Calculations on Al2TaVO8 (space group Cm, monoclinic) with PBEsol (remark: without LO-TO splitting) yield an ω_max(Γ) of 983 cm^-1.
Calculations on ordered Zn3P1.5As0.5 (space group R-3m, rhombohedral) with PET-MAD-S 1.6 (machine-learned potential) (remark: without LO-TO splitting) yield an ω_max(Γ) of 326 cm^-1.
With PET-OMat-S (machine-learned potential), we obtain for VCo6Ge3Si3 (space group P6mm, hexagonal) (remark: without LO-TO splitting) an ω_max(Γ) of 452 cm^-1.
Calculations on zinc germanium nitride (space group R3m, rhombohedral) with SevenNet-0 (machine-learned potential) (remark: without LO-TO splitting) yield an ω_max(Γ) of 741 cm^-1. Experiment gives ZnGeN2 (Pna21) a highest zone-centre phonon of 785.9 cm⁻¹ (single crystal, polarized micro-Raman).
With PBE, we obtain for cesium lithium sulfate (space group P6_3, hexagonal) (remark: without LO-TO splitting) an ω_max(Γ) of 1109 cm^-1.
Calculations on Ge5Si2C3 (space group R3m) with PET-OMat-S (machine-learned potential) (remark: without LO-TO splitting) yield an ω_max(Γ) of 728 cm^-1.
Calculations on AgLi (space group Pm-3m, cubic) (on the lattice of AgMg) with PBEsol (remark: without LO-TO splitting) yield an ω_max(Γ) of 266 cm^-1.
With EAM (force field), we obtain for TiW (space group Cmmm, orthorhombic) (+3% biaxial strain in the (010) plane) (remark: without LO-TO splitting) an ω_max(Γ) of 251 cm^-1.
With PBE, we obtain for Ba2ZrSnO6 (space group P4/mmm) (remark: without LO-TO splitting) an ω_max(Γ) of 672 cm^-1.
With revPBE+D3(BJ), we obtain for TlPbBr3 (space group Pm-3m, cubic) (remark: without LO-TO splitting) an ω_max(Γ) of 114 cm^-1.
With PBE, we obtain for hexagonal zinc telluride (space group P6_3mc, hexagonal) (-2% uniaxial strain along [0001]) (remark: without LO-TO splitting) an ω_max(Γ) of 177 cm^-1. Measurements on unstrained ZnTe (F-43m) find a highest zone-centre phonon of 176.8 cm⁻¹ (inelastic neutron scattering at room temperature).
Calculations on dhcp gold with EAM (force field) (remark: without LO-TO splitting) yield an ω_max(Γ) of 119 cm^-1.